Calculated properties

Formula, measured, Theory, Volume [Å³/atom]
tellurium-I, volume 33.77 Å³/atom (diffraction), PBEsol, 31.7